DFT results

Compound  Symmetry  Case  experimental value  Method  Remark  Result
AuInSn  F-43m  -  -  r2SCAN meta-GGA  -  B_0 73 GPa
HgZnSTe  R3m  -  -  r2SCAN meta-GGA  -  ΔE_f -0.40 eV/atom
Na2GeBr2Cl2  Cmmm  -  -  HISS  -  V/N 27.3 Å3/atom
ScAlGa  Cmcm  -  -  PET-OMat-S (machine-learned potential)  -  B_0 80 GPa
Y2Ir2Cu  Immm  -4.5% strain applied along the [010] axis  -  HSE06 hybrid DFT  without LO-TO splitting  top zone-centre optical mode 210 cm⁻¹
calcite CaCO3  -  -  volume = 12.27 Å³/atom (diffraction)  DFT (PBEsol)  -  V/N 12.2 Å3/atom
SrCuIn3  I4mm  cell parameters taken from LaCuIn3  -  DFT (PBEsol)  -  300 K lattice-scattering resistivity in the basal plane 10.26 μΩ cm; c-axis ρ_e-ph at 300 K 11.26 μΩ cm; electron-phonon coupling parameter 0.331; 300 K electron mean free path 13.05 nm
Hf2VN3  Immm  -  -  DFT (PBEsol)  -  ΔE_f -1.60 eV/atom